Calculated properties

HSE predicts that C6H18O8P2Zn (space group C2/c, monoclinic) has a computed VBM–CBM gap of 7.20 eV. r²SCAN gives Gd2ReB6 (space group Pbam, orthorhombic) a magnetic moment of 1.54 μ_B/atom. HSE predicts that Ba2Pt3SnO12 (space group Cm) has a computed minimum direct band gap of 0.23 eV. r²SCAN gives BaGe(AsO4)2 (space group C2/m, monoclinic) a bulk modulus B of 69 GPa. r2SCAN+rVV10 predicts that RbGeH (space group P21/m) has a cell volume per atom of 24.6 A^3/atom. r²SCAN predicts that the 193Ir Mössbauer spectrum of Mn2Ir5GeB2 (space group P4/mbm) has a mean isomer shift δ with respect to metallic iridium of -0.64 mm/s. r2SCAN+rVV10 predicts that La4RuSeS2 (space group P2/m, monoclinic) has an average Bader volume per La atom of 22.8 Å³, an average Bader volume per Ru atom of 31.7 Å³, an average Bader volume per Se atom of 31.9 Å³ and an average Bader volume per S atom of 29.6 Å³. r2SCAN+U predicts that Ba3Ta4MoO15 (space group P4/mbm, tetragonal) has an average Bader volume per Ba atom of 22.3 Å³, an average Bader volume per Ta atom of 9.1 Å³, an average Bader volume per Mo atom of 10.5 Å³ and an average Bader volume per O atom of 13.6 Å³. r²SCAN predicts that Ca8Mg2Pd (space group C2/m, monoclinic) has an abs. cross section per particle volume (small sphere in water, 400–700 nm) of 59 μm²/μm³ and an abs. cross section per particle volume (small sphere in water, 700–1350 nm) of 5.4 μm²/μm³. r²SCAN gives V5Ge2As (space group I4/mcm) an interband ε2 at 3 eV of 13 and an interband ε2 at 5 eV of 9.7. r2SCAN+rVV10 shifted to the HSE06 gap gives AgCdCl4 (space group P2_1/c, monoclinic) a computed onset energy in excess of the band gap Eg of 0.03 eV, a direct-transition absorption onset at α = 10 × 10⁴ cm⁻¹ of 1.67 eV, a coefficient of direct absorption for 589 nm light of 17 per μm and a theoretical maximum power conversion efficiency of a 0.5 μm thick solar cell from direct absorption of 29.1 %. r2SCAN shifted to the HSE06 gap predicts that Cu3OF5 (space group P-1, triclinic) has a refractive index in the long-wavelength limit of 2.66, an ε_inf of 7.06, a n(589 nm) of 2.92, a long-wavelength refractive-index anisotropy of 0.432, a birefringence value (Δn) at λ = 589 nm of 1.397 and a direct-transition absorption onset at α = 1 × 10⁴ cm⁻¹ of 1.49 eV. r2SCAN+rVV10 shifted to the HSE06 gap gives C9H7N7 (space group Pc, monoclinic) a refractive index for 589 nm light polarised at an angle of 22° to the a-axis of 1.57, a refractive index n for 589 nm light polarised at 20° to the c axis of 2.09 and an index of refraction for b-polarized light (589 nm) of 2.09. r²SCAN gives Sr4RuNbO8 (space group Cmmm, orthorhombic) a pressure coefficient of the band gap dE_g/dP of -20.2 meV/GPa, a computed volume deformation potential of the band gap aV of 2.82 eV, a computed direct band gap deformation potential ∂Eg,dir/∂ln V of 2.67 eV, a d ln M/d ln V of 0.19 and a bulk modulus under hydrostatic loading of 140 GPa. r2SCAN+U gives CaLa7Mn8O24 (space group Pm-3m, cubic) a calculated density of 6.48 g/cc. r2SCAN+rVV10 gives C14H20N2O (space group P-1) an effective mass of holes at 6° to the c-axis of 5.8 m_e and a hole effective mass at 2° from the normal to the bc plane of 11 m_e. r2SCAN+U predicts that Li2Ni3AsO8 (space group R-3, rhombohedral) has a magnetic moment of 0.21 μ_B/atom. r2SCAN+rVV10 gives double perovskite Cs2AgScBr6 a normalized first moment of the occupied Br 4p projected density of states about the VBM of -1.75 eV. r²SCAN gives La2ScNiIr2Sn3 (space group Amm2, orthorhombic) a ρλ figure of merit along the worst transport axis of 38.2 ×10⁻¹⁶ Ω m². r2SCAN+rVV10 gives SeS2 (space group C2, monoclinic) a convex hull distance ΔE_hull of 65 meV/atom, a cohesive energy per atom of 2.89 eV/atom and a calculated density of 2.93 g/cc. r²SCAN predicts that SrMg2Pt2 (space group I4/mmm, tetragonal) has a magnitude of the Mg quadrupole coupling constant of 1.98 MHz and a highest Mg NQR frequency of 0.593 MHz. r2SCAN+rVV10 predicts that Y4AuBiSe2 (space group P2/m, monoclinic) has a reflectivity for light of wavelength 450 nm of 34 %, a reflectivity for light of wavelength 550 nm of 32 %, a reflectivity for light of wavelength 633 nm of 31 % and a reflectivity for light of wavelength 650 nm of 32 %. Experiment gives CdAl2S4 (I-4) a band gap of 3.82 eV (single crystal, 295 K, transmittance and reflectance). r²SCAN predicts that thiogallate-type CdAl2S4 has a r2SCAN-calculated gap in the absence of spin-orbit effects of 3.36 eV. r²SCAN predicts that CrMn2Ni (space group P4/mmm, tetragonal) has a Cr magnetic moment of -2.77 Bohr magnetons, a Mn magnetic moment of 3.67 Bohr magnetons and a Ni magnetic moment of 0.92 Bohr magnetons. r²SCAN gives La6Pd2Ga (space group Immm, orthorhombic) a nearest-neighbour La–Pd distance of 2.86 angstrom, a nearest-neighbour Pd–Ga distance of 3.18 angstrom and a nearest-neighbour La–Ga distance of 3.26 angstrom. r²SCAN gives Ba8InGa2 (space group C2/m, monoclinic) a mean net atomic charge of Ba from Bader analysis of 0.84 e, a mean net atomic charge of In from Bader analysis of -2.34 e and a mean net atomic charge of Ga from Bader analysis of -2.21 e. r²SCAN gives La2Rh4BiSb3 (space group P-4m2, tetragonal) a Sb 5p orbital occupancy per atom of 3.3 and a band center ε_5p − EF of occupied Sb states of -3.77 eV. r²SCAN predicts that Nb2AuAl (space group I4/mmm, tetragonal) has a mean net atomic charge of Nb from Bader analysis of 0.62 e, a mean net atomic charge of Au from Bader analysis of -2.07 e and a mean net atomic charge of Al from Bader analysis of 0.83 e. r²SCAN predicts that Mg14GaSi (space group Amm2, orthorhombic) has a mean net atomic charge of Ga from Bader analysis of -2.65 e and a mean net atomic charge of Si from Bader analysis of -3.06 e. r²SCAN predicts that Y2Ni3AuGa4 (space group P-4m2, tetragonal) has a magnetic moment of 0.05 μ_B/atom. r2SCAN+rVV10 gives Cs2HgGeTe4 (space group I-42m, tetragonal) a Ge 4p orbital occupancy per atom of 2.4, a Te 5s orbital occupancy per atom of 1.8, a normalized first moment of the occupied Te 5s projected density of states about the VBM of -10.32 eV, a Te 5p orbital occupancy per atom of 4.7 and a normalized first moment of the occupied Te 5p projected density of states about the VBM of -1.55 eV. r²SCAN gives Zr2Ni3Ge (space group P6_3/mmc, hexagonal) a mean net atomic charge of Zr from Bader analysis of 1.43 e, a mean net atomic charge of Ni from Bader analysis of -0.71 e and a mean net atomic charge of Ge from Bader analysis of -0.72 e.